Formula & Symmetry & Case & observed & Method & Result \\
\hline
CoGe2 & I4/mcm & - & CoGe2 (face-centered orthorhombic): density 7.5 g/cm³ & r²SCAN & lattice constant a 5.708 Å; lattice constant c 5.035 Å; density 8.268 g/cm³; mean distance to the nearest neighbour 2.488 Å; shortest distance from Co to another atom 2.488 Å \\
B1 Pd2 & Pnnm, #58 & P = 4 GPa & B1 Pd2 (Pnnm): a = 4.692, b = 5.127, c = 3.11 Å (diffraction, on the paper's own axes); B1 Pd2 (orthorhombic, Pnnm) at ambient pressure: density 9.93 g/cm³ (theoretical density) & r²SCAN & lattice constant a 4.682 Å; lattice constant b 5.113 Å; lattice constant c 3.127 Å; density 9.923 g/cm³; mean distance to the nearest neighbour 2.102 Å \\
ordered RuAsTe$_{0.5}$Se$_{0.5}$ & P$\bar{1}$, #2 & P = 6 GPa & - & HSE06 & lattice constant a 6.118 Å; lattice constant b 6.125 Å; lattice constant c 6.196 Å; density 8.706 g/cm³; mean distance to the nearest neighbour 2.430 Å; shortest distance from Ru to its first shell of neighbours 2.363 Å \\
Al2 As3 In3 N2 & R3m, #160 & (0001) plane strained biaxially by -1.2% & - & r²SCAN & lattice constant a 3.826 Å; lattice constant c 48.04 Å; density 5.327 g/cm³; mean distance to the nearest neighbour 2.248 Å; shortest distance from In to its first shell of neighbours 2.158 Å; longest distance from In to its first shell of neighbours 2.583 Å \\
Mo1 Nb2 Re1 Se8 & P3m1, #156 & - & - & r2SCAN+rVV10 & lattice constant a 3.408 Å; lattice constant c 25.59 Å; density 7.095 g/cm³; mean distance to the nearest neighbour 2.558 Å; shortest distance from Mo to its first shell of neighbours 2.549 Å; longest distance from Mo to its first shell of neighbours 2.554 Å \\
tin disulfide (SnS$_2$) & R$\bar{3}$m, #166 & (10$\bar{1}$0) plane strained biaxially by +1.5% & unstrained SnS2 (P-3m1): density 4.3 g/cm³; unstrained SnS2 (rhombohedral R-3m): a = 3.64, c = 53 Å & r2SCAN+D3(BJ) & lattice constant a 3.659 Å; lattice constant c 54.30 Å; density 4.298 g/cm³; mean distance to the nearest neighbour 2.559 Å; shortest distance from Sn to its first shell of neighbours 2.559 Å; longest distance from Sn to its first shell of neighbours 2.584 Å \\
Ga2Al4N3As3 & P3m1 & - & - & r²SCAN & lattice constant a 3.562 Å; lattice constant c 17.71 Å; density 4.388 g/cm³; mean distance to the nearest neighbour 2.079 Å \\
Al6 Co1 Cu2 Ir1 & P3m1, #156 & - & - & r²SCAN & lattice constant a 4.095 Å; lattice constant c 10.03 Å; density 6.156 g/cm³; mean distance to the nearest neighbour 2.433 Å \\
Ag1 Ga1 O4 Zn2 & I$\bar{4}$2m, #121 & P = 8 GPa & - & HSE06 & lattice constant a 4.814 Å; lattice constant c 8.334 Å; density 6.404 g/cm³; mean distance to the nearest neighbour 1.918 Å; shortest distance from O to its first shell of neighbours 1.826 Å; longest distance from O to its first shell of neighbours 1.968 Å \\
In1 Sc1 Zr4 & Cmmm, #65 & - & - & r²SCAN & lattice constant a 4.446 Å; lattice constant b 14.41 Å; lattice constant c 4.311 Å; density 6.308 g/cm³; mean distance to the nearest neighbour 3.097 Å \\
ramsdellite-type titanium dioxide & - & uniaxially strained by +2.4% along [001] & TiO2 (Pnma): a = 9.459, b = 2.958, c = 4.902 Å (diffraction, on the paper's own axes); unstrained TiO2 (TiO2-R (ramsdellite), Pnma): density 3.87 g/cm³ & HSE06 & lattice constant a 9.320 Å; lattice constant b 2.950 Å; lattice constant c 5.010 Å; density 3.851 g/cm³; mean distance to the nearest neighbour 1.885 Å; shortest distance from Ti to its first shell of neighbours 1.881 Å \\
MgZr4N5 & Immm & -1.5% biaxial strain in the (001) plane & - & r²SCAN & lattice constant a 3.179 Å; lattice constant b 4.466 Å; lattice constant c 16.24 Å; density 6.612 g/cm³; mean distance to the nearest neighbour 2.233 Å; shortest distance from Mg to its first shell of neighbours 2.233 Å \\
Br4 Cl2 Cs2 Ru1 & I4/mmm, #139 & - & - & r²SCAN & lattice constant a 7.611 Å; lattice constant c 10.46 Å; density 4.152 g/cm³; mean distance to the nearest neighbour 2.726 Å \\
Cs1 O3 Rb1 Sn2 & R$\bar{3}$m, #166 & - & - & HSE06 & lattice constant a 6.153 Å; lattice constant c 16.29 Å; density 4.699 g/cm³; mean distance to the nearest neighbour 2.367 Å \\
O4 Ra1 Sr1 & C2/m, #12 & P = 12 GPa & - & HSE06 & lattice constant a 6.545 Å; lattice constant b 5.143 Å; lattice constant c 5.142 Å; density 7.247 g/cm³; mean distance to the nearest neighbour 1.821 Å; mean distance from the Ra site to its 10 nearest neighbours 2.648 Å \\
PdGaSn & P4mm & at 4 GPa & - & r²SCAN & lattice constant a 3.083 Å; lattice constant c 11.32 Å; density 9.099 g/cm³; mean distance to the nearest neighbour 2.784 Å; mean distance from the Ga site to its first shell of neighbours 2.958 Å \\